Computed values

PET-OMAD-S (machine-learned potential) gives TiMoRu2 (P4/mmm) (+1% uniaxial strain along [001]) a strain energy of 0.943 meV/atom and an axial stress under uniaxial loading (tensile positive) of 2.082 GPa.
PBE+D3(BJ) predicts that Se (P3121) has a cell parameter a of 4.059 angstrom, a unit cell dimension c of 5.136 angstrom, a density ρ of 5.368 g/cm3, an average nearest-neighbor distance ⟨d$_{NN}$⟩ of 2.445 angstrom, a shortest center-to-vertex distance in the Se coordination polyhedron of 2.445 angstrom and a distance from selenium to the furthest atom in its first coordination sphere of 2.445 angstrom. In experiments on it, a = 4.364, c = 4.959 Å (trigonal A8, 298 K) and the density is 4.79 g/cm³ (hexagonal (metallic)).
r2SCAN predicts that Ba$_2$TiPbO$_6$ (Amm2, orthorhombic) (+3% (001) biaxial strain) has a cell parameter a of 8.404 angstrom, a b of 6.129 angstrom, a unit cell dimension c of 5.898 angstrom, a density ρ of 6.840 g/cm3, an average nearest-neighbor distance ⟨d$_{NN}$⟩ of 2.139 angstrom and a shortest center-to-vertex distance in the Ba coordination polyhedron of 2.796 angstrom.
PW91 gives a two-dimensional structure of CdZnCl$_4$ an electron affinity χ of 4.00 eV.
PBEsol predicts that MgInAlO$_4$ (R3m, rhombohedral) (+2.4% [0001] uniaxial strain) has a cell parameter a of 3.263 angstrom, a unit cell dimension c of 25.77 angstrom, a density ρ of 4.824 g/cm3, an average nearest-neighbor distance ⟨d$_{NN}$⟩ of 1.959 angstrom, a shortest center-to-vertex distance in the O coordination polyhedron of 1.884 angstrom and a distance from oxygen to the furthest atom in its first coordination sphere of 2.188 angstrom.
LAK predicts that VTaNb$_2$N$_4$ (P3m1, trigonal) (remark: doubtful: it includes the strain energy of another functional's geometry) has a formation energy of -1.23 eV atom⁻¹.
SevenNet-l3i5 (machine-learned potential) gives cubic perovskite GeTiO$_3$ a formation energy of -1.93 eV atom⁻¹.
PBE predicts that TaNbN$_2$ (C2, monoclinic) (-2.4% [100] uniaxial strain) has a cell parameter a of 4.018 angstrom, a b of 10.34 angstrom, a unit cell dimension c of 6.530 angstrom, a density ρ of 11.65 g/cm3, an average nearest-neighbor distance ⟨d$_{NN}$⟩ of 2.180 angstrom and a shortest center-to-vertex distance in the N coordination polyhedron of 2.178 angstrom.
PET-OMat-S (machine-learned potential) predicts that alpha-Sr$_2$CrO$_4$ (I4/mmm, tetragonal) has a V/N of 13.4 Å³ per atom. As measured, Sr2CrO4 (Pna21) has a volume of 14.80 Å³/atom (diffraction).
PBE predicts that PtPdSi$_2$ (Pmc2$_1$, orthorhombic) ((010) plane strained biaxially by +3.6%, remaining dimensions unchanged) (remark: doubtful) has a strain energy of 38.48 meV/atom.
PET-OMat-S (machine-learned potential) predicts that Sn$_2$GeSi$_3$N$_8$ (Pm, monoclinic) (-2% (010) biaxial strain) has a strain energy of 10.40 meV/atom and an average of the two in-plane principal stresses (tension taken as positive) of -6.574 GPa.
MACE-MPA-0 (machine-learned potential) predicts that AlBP2 (R3m) has a formation energy of -0.18 eV atom⁻¹.
MACE-MPA-0 (machine-learned potential) predicts that Cd$_7$SnS$_4$Se$_4$ (Cmmm, orthorhombic) has a K$_0$ of 61 GPa.
PBEsol predicts that ScTiIr$_4$ (F-43m, cubic) has a density of electronic states g(E) within roughly 0.2 eV on either side of the Fermi level of 0.812 states/eV per atom.
PBEsol gives Ni3Au (Pm-3m) a density of electronic states g(E) within roughly 0.2 eV on either side of the Fermi level of 1.689 states/eV per atom, a mean magnitude of the group velocity on the Fermi surface of 2.211 10⁵ m/s, a spin polarization near the Fermi level of -78.71 % and a maximum site-projected spin moment of 0.564 Bohr magnetons.
GW (G0W0@PBEsol) predicts that ReO3-type AlF$_3$ ((001) plane strained biaxially by -3%, remaining dimensions unchanged) has a calculated direct band gap of 13.56 eV. When unstrained AlF3 (R-3c) is measured, the band gap is 11.0 eV (approximate value).
PBEsol gives Y$_3$AlO$_6$ (Cm, monoclinic) (+2.4% (001) biaxial strain) an electron effective mass m* of 0.45 mₑ.
PBEsol predicts that Co$_3$Cu$_3$Sn$_2$ (R3m, rhombohedral) has a density of electronic states g(E) within roughly 0.2 eV on either side of the Fermi level of 0.924 states/eV per atom, a spin polarization near the Fermi level of -57.19 % and a maximum site-projected spin moment of 1.441 Bohr magnetons.
HSE06@PBE gives WMoTe$_4$ (Cm, monoclinic) (under an applied pressure of 4 GPa) a calculated direct band gap of 1.327 eV.
PBE+D3(BJ) predicts that Al$_4$S$_3$Se$_3$ (P2/m, monoclinic) has a formation energy of -0.95 eV atom⁻¹.
SevenNet-0+D3(BJ) (machine-learned potential) gives In$_4$Te$_2$SeS (P3m1, trigonal) a lowest optical phonon frequency at Γ (imaginary shown as negative) of -39.99 cm⁻¹.
rev-vdW-DF2 gives GaAlAsSb (P3m1, trigonal) (-2% (0001) biaxial strain) a calculated band gap of 0.34 eV.
MACE-MPA-0 (machine-learned potential) gives Sn$_5$C$_3$ (P-43m, cubic) a lowest optical phonon frequency at Γ (imaginary shown as negative) of 89.09 cm⁻¹.
GFN1-xTB (tight binding) predicts that WMoS$_3$Se (R3m, rhombohedral) has a directional harmonic mean hole mass ⟨1/m$_h$*⟩⁻¹ of 1.233 mₑ.